First-principles data

B3LYP gives orthorhombic KCN (space group Pmmn) a formation energy of -0.43 eV per atom. As measured, KCN (Fm-3m) has a formation enthalpy of -26.9 kcal/mol (298 K).

revPBE+D3 predicts that hexagonal ReB₂ has an elastic constant C33 of 1080 GPa, an elastic constant C44 of 286 GPa and an elastic constant C66 of 256 GPa. As measured, it has a C33 of 1023 GPa (hexagonal ReB2 type, 295 K, resonant ultrasound spectroscopy), a C44 of 269 GPa (hexagonal ReB2 type, 295 K, resonant ultrasound spectroscopy) and a C66 of 241 GPa (hexagonal ReB2 type, 295 K, resonant ultrasound spectroscopy).